DFT results

NPdV2 in No. 59 by r2SCAN meta-GGA => logarithmic volume derivative of the magnetic moment 5.94, bulk modulus B 209 GPa
EuIn2Rh in No. 63 by r2SCAN meta-GGA => logarithmic volume derivative of the magnetic moment 0.05, bulk modulus B 69.1 GPa
BrHPaSe in No. 160 by r2SCAN+rVV10 => logarithmic volume derivative of the magnetic moment 0.03, bulk modulus B 28.5 GPa
Co3Ni3Ti2 in No. 47 by r2SCAN meta-GGA => logarithmic volume derivative of the magnetic moment 1.62, bulk modulus B 198 GPa
CoGa2Sc8 in No. 12 by r2SCAN meta-GGA => logarithmic volume derivative of the magnetic moment 1.62, bulk modulus B 68.1 GPa
FeGe2Y in No. 11 by r2SCAN meta-GGA => logarithmic volume derivative of the magnetic moment 1.89, bulk modulus B 92.4 GPa
TiMnCo2 in P4/mmm by r2SCAN meta-GGA => logarithmic volume derivative of the magnetic moment 0.93, bulk modulus B 169 GPa
CoNi6Pt in No. 187 by r2SCAN meta-GGA => logarithmic volume derivative of the magnetic moment 0.98, bulk modulus B 220 GPa
Sr3Ir7Zn2 in R-3m by r2SCAN meta-GGA => logarithmic volume derivative of the magnetic moment 6.69, bulk modulus B 161 GPa
Ti2Mn4Al3 in P-3m1 by r2SCAN meta-GGA => logarithmic volume derivative of the magnetic moment 1.44, bulk modulus B 91.0 GPa
EuGe3Ir in No. 107 by r2SCAN meta-GGA => logarithmic volume derivative of the magnetic moment 0.05, bulk modulus B 102 GPa [observed: bulk modulus 100 GPa (powder, 295 K, synchrotron XRD to 38 GPa in neon)]
In2PdTi in No. 123 by r2SCAN meta-GGA => logarithmic volume derivative of the magnetic moment 8.88, bulk modulus B 108 GPa
Ni8Rh in No. 139 by r2SCAN meta-GGA => logarithmic volume derivative of the magnetic moment 0.63, bulk modulus B 223 GPa
La5Si2Te in I4/mcm by r2SCAN meta-GGA => logarithmic volume derivative of the magnetic moment 1.05, bulk modulus B 49.1 GPa
C3Mn2Y2 in No. 12 by r2SCAN meta-GGA => logarithmic volume derivative of the magnetic moment 2.56, bulk modulus B 133 GPa
4H-BaCrO3 in No. 194 by r2SCAN+U => logarithmic volume derivative of the magnetic moment 0.82, bulk modulus B 134 GPa
GdCoGe in Pnma by r2SCAN meta-GGA => logarithmic volume derivative of the magnetic moment 0.46, bulk modulus B 77.8 GPa
Cu4MnNi3 in No. 12 by r2SCAN meta-GGA => logarithmic volume derivative of the magnetic moment 0.62, bulk modulus B 173 GPa
Fe3IrNb2 in No. 166 by r2SCAN meta-GGA => logarithmic volume derivative of the magnetic moment 1.26, bulk modulus B 194 GPa
Co3TeO8 in R-3m by r2SCAN+U => logarithmic volume derivative of the magnetic moment 2.54, bulk modulus B 117 GPa
Ta4FePt in P4/mcc by r2SCAN meta-GGA => logarithmic volume derivative of the magnetic moment 5.17, bulk modulus B 226 GPa
B3F12Sr in No. 176 by r2SCAN meta-GGA => logarithmic volume derivative of the magnetic moment 0.04, bulk modulus B 10.2 GPa
Co2MgNb2 in No. 127 by r2SCAN meta-GGA => logarithmic volume derivative of the magnetic moment 3.55, bulk modulus B 146 GPa
LaS6Yb3 in No. 11 by r2SCAN+rVV10 => logarithmic volume derivative of the magnetic moment -0.25, bulk modulus B 72.2 GPa
ZrCu in Cm by r2SCAN meta-GGA => logarithmic volume derivative of the magnetic moment 11.0, bulk modulus B 124 GPa [observed: ZrCu (amorphous): bulk modulus 101.2 GPa]
Al4Co2NiRh in No. 166 by r2SCAN meta-GGA => logarithmic volume derivative of the magnetic moment 1.54, bulk modulus B 176 GPa
IrNi4Zr in No. 216 by r2SCAN meta-GGA => logarithmic volume derivative of the magnetic moment 1.80, bulk modulus B 226 GPa
AlSc3 in No. 221 by r2SCAN meta-GGA => logarithmic volume derivative of the magnetic moment 0.69, bulk modulus B 65.1 GPa
NbZn4Zr in No. 216 by r2SCAN meta-GGA => logarithmic volume derivative of the magnetic moment 1.18, bulk modulus B 131 GPa
Al2CLa6 in No. 225 by r2SCAN meta-GGA => logarithmic volume derivative of the magnetic moment 0.72, bulk modulus B 39.6 GPa
MnPSc in No. 189 by r2SCAN meta-GGA => logarithmic volume derivative of the magnetic moment 0.92, bulk modulus B 115 GPa
CoSiTi in No. 189 by r2SCAN meta-GGA => logarithmic volume derivative of the magnetic moment 4.02, bulk modulus B 181 GPa